Calculated properties

compound; space group; case; measured; method; remark; calculated band gap E_g [eV]
Zn2TeO5; C2/c; -; -; DFT-r2SCAN; -; 1.89
YCuOSe; P4/nmm; -; optical gap 2.58 eV (polycrystal, bulk sample); DFT-PBEsol; -; 1.32
Gd3YO6; Ia-3; -; -; DFT-r2SCAN; -; 4.11
Cu4Sn7S16; R3m; -; Cu4Sn7S16 (rhombohedral, R-3m): band gap 0.63 eV (powder, 300 K, UV-Vis diffuse reflectance); DFT-HSE06; -; 0.99
CaGe(BO3)2; R-3; -; -; DFT-HSE06; -; 6.73
CoGe53; F-43m; -; -; DFT-HSE06; -; 0.00
Nb4Re; R-3m; -; -; DFT-r2SCAN; -; 0.00
Mg5Nb4O15; P-3c1; -; -; DFT-HSE06; -; 3.82
calcium selenate; I4_1/a; -; -; DFT-HSE06; -; 5.90
SrPH; R3m; start: r²SCAN; -; GW (G₀W₀@r²SCAN); -; 2.14
Cu13Ga2; P-1; -; -; DFT-r2SCAN; -; 0.00
Ag2Zn(CO3)2; R-3; -; -; DFT-HSE06; -; 3.18
BaCu10P4; C2/m; -; -; DFT-PBEsol; -; 0.00
BaLaGa3O7; Cmm2; -; -; DFT-HSE06; -; 5.09
SrRh4Bi12; Im-3; -; -; r²SCAN+rVV10; -; 0.00
ordered Ba0.25Ca5.75SnO8; Cmmm; -; -; r²SCANh; -; 4.35
antiperovskite Ca3SnO; Pm-3m; -; -; r²SCAN+rVV10; -; 0.11
RuTeSe; P213; -; -; DFT-HSE06; -; 1.20
Hg3TeS2; Cc; -; -; DFT-HSE06; without spin-orbit coupling; 0.12
Cs2GeO2; P-1; -; -; DFT-HSE06; -; 2.59
Ba4In6O13; Iba2; -; -; r²SCANh; -; 1.60
AgMg4Ti5O16; P1; -; -; DFT-r2SCAN; -; 0.47
Sr2Ru3O10; C2/m; -; -; DFT-HSE06; -; 1.41
titanium orthosilicate; F-43m; -; -; DFT-HSE06; -; 5.88